Calculated properties

ordered TaSi0.5Ge1.5 (P3m1) by DFT-PBEsol => atomic volume 22.3 Å3/atom
W2Co3Al (Cmmm), on the lattice of Ti2Co3Al by PET-OMat-S (machine-learned potential) => min. optical phonon freq. at Γ (imag. as negative) 19.55 cm^-1
Mg3Sb2 (P-3m1) by TM => calculated band gap Eg 0.18 eV; vs expt.: band gap = 0.82 eV (0 K)
rhombohedral perovskite lanthanum aluminum oxide, ε = +2.4% along [1-100], all other strain components zero by DFT-r2SCAN => average distance from each atom to its closest neighbor 2.039 Å, shortest center-to-vertex distance in the O coordination polyhedron 1.911 Å, longest O–neighbour distance in the first coordination sphere 1.932 Å
SrCoSi6 (P4/mmm) by DFT-PBEsol => elastic stiffness c33 158.5 GPa, elastic stiffness c44 58.05 GPa, Poisson's ratio from the Hill-averaged bulk and shear moduli 0.297, polycrystalline longitudinal sound velocity 6.429 km/s, polycrystalline transverse sound velocity 3.457 km/s, ΘD (elastic) 455.5 K
MgP2 (Pna21) by r2SCAN+D3(BJ)-ATM => mean electronic dielectric constant ε∞ 6.788, static refractive index n(0) averaged over directions 2.605
orthorhombic tridymite (silicon dioxide) (C2221), at 4.5 GPa by DFT-PBEsol => min. optical phonon freq. at Γ (imag. as negative) 56.01 cm^-1
rock salt scandium monoselenide, biaxial ε∥ = +0.75%, (110) plane by r2SCAN-L => density of states within about 0.2 eV of the Fermi energy 0.654 states/eV per atom, avg. Fermi velocity vF 6.122 10⁵ m/s, strain energy Es 0.986 meV/atom, avg. in-plane stress (+ = tension) 1.144 GPa
CdHgZnTe3 (Cm) by DFT-r2SCAN => electron band mass 0.06 m_0
NaAg2BiBr3Cl3 (P1) by DFT-PBEsol (remark: without LO-TO splitting) => ω_max(Γ) 228 cm^-1
BaSrZn2Sn2 (P-3m1) by DFT-r2SCAN => length of lattice vector a 4.653 Å, lattice constant c 9.563 Å, theoretical density 5.493 g/cc, average distance from each atom to its closest neighbor 2.984 Å
AlB2N3 (P3m1), at 10 GPa by PBEsol+D3 => calculated direct band gap 3.964 eV
GaAl3PAs3 (R3m) by DFT-PBEsol => calculated direct band gap 1.231 eV
Pt5In (P2/m) by DFT-HSE06 => calculated band gap Eg 0.00 eV
SrMgPtSi2 (F222) by PET-OMat-S (machine-learned potential) => atomic volume 19.6 Å3/atom
TiSiC2 (Pmn21) by DFT-r2SCAN (remark: doubtful) => hole effective mass (harmonic mean over directions) 1.457 m_0
Cu2SnCl6 (R3) by r2SCAN+D3(BJ) => length of lattice vector a 6.354 Å, lattice constant c 17.66 Å, theoretical density 3.700 g/cc, average distance from each atom to its closest neighbor 2.249 Å, shortest center-to-vertex distance in the Cl coordination polyhedron 2.217 Å, longest Cl–neighbour distance in the first coordination sphere 2.224 Å
K3RbMg4Bi4 (I4mm) by PBEsol0 => bulk modulus K 23 GPa
CuAg (P-6m2), lattice parameters set to PtAg values by DFT-HSE06 => density of states within about 0.2 eV of the Fermi energy 0.247 states/eV per atom, avg. Fermi velocity vF 14.83 10⁵ m/s
Rb2PdH4 (P42/mnm) by DFT-PBEsol => atomic volume 20.4 Å3/atom; vs expt.: volume = 20.60 Å³/atom (diffraction)
ordered ZrIn0.5Ga0.5 (P4/mmm) by PET-OMat-S (machine-learned potential) => formation energy -0.44 eV/atom
HfGaZn (Imma), on the lattice of HfGaAl by WC => calculated band gap Eg 0.00 eV
ZrMo4VN6 (R3) by optB86b-vdW (remark: doubtful: it includes the strain energy of another functional's geometry) => formation energy -0.80 eV/atom
scheelite zirconium orthogermanate, biaxial ε∥ = -0.75%, (001) plane by DFT-HSE06 => min. optical phonon freq. at Γ (imag. as negative) 169.9 cm^-1